TaGeTe4, Bi_Ge in a sheet, site fraction 1/6 / BEEF-vdW (remark: doubtful: the cells may differ in a second way, such as a distortion that only some of them made, so their differences needn't come from the stated change) / mean density of states in a window of roughly ±0.4 eV centred on EF 0.345 states/eV per atom
Sr2Zn2GeSn (P-6m2) / GGA-PBEsol / mean density of states in a window of roughly ±0.2 eV centred on EF 0.298 states/eV per atom / modulus of rigidity (Hill average) 32.61 GPa / Hill-averaged Young's modulus 79.12 GPa / C11 113.2 GPa / C12 28.03 GPa / C13 27.29 GPa
Hg7Se2Te5 (P1), Cl_Te (site 2 of 5), site fraction 1/10 / LDA / theoretical energy of the lowest unoccupied state relative to the highest occupied state 0.000 eV
Ta4ZnGaC2 (P-6m2) / HISS+SOC / mean density of states in a window of roughly ±0.2 eV centred on EF 0.308 states/eV per atom
W2CoNi (C2/m), (010) surface, 6.9 Å film / HSE06 (remark: doubtful: it includes the strain energy of another functional's geometry) / surface energy per unit area 1.7 J/m2
CuRhZrMg (F-43m), neutral Cu_Mg, 32-atom simulation cell / r²SCAN / mean density of states in a window of roughly ±0.4 eV centred on EF 0.679 states/eV per atom
Zn2Hg2CdTe5 (C2), (100) surface, d_slab = 10.0 Å / r²SCAN / valence band maximum below the vacuum level 5.6 eV
YZr5Zn6 (Immm), (001) surface, 21.2 Å film / GGA-PBEsol / surface energy per unit area 1.9 J/m2
GeS (P63mc), atomically thin sheet, 1-layer / rev-vdW-DF2 (remark: doubtful) / EA 4.2 eV; vs observed: GeS (Pnma): electron affinity 4.11 eV (photoemission ionisation energy minus band gap)
Sr8TeSe3H8 (C2/m) / r²SCAN (remark: doubtful) / hole conductivity effective mass (directional harmonic mean) 0.790 m_e
D03 GaFe3, Hg_Ga, site fraction 1/8 / PBEsol+DMFT / largest paramagnetic-state d-shell local moment at long times 2.381 Bohr magnetons / largest instantaneous d-shell magnetic moment 2.649 Bohr magnetons
PdZn3 (I4/mmm), (100) surface, 5.7 Å film / GGA-PBEsol / E_vac − EF 4.4 eV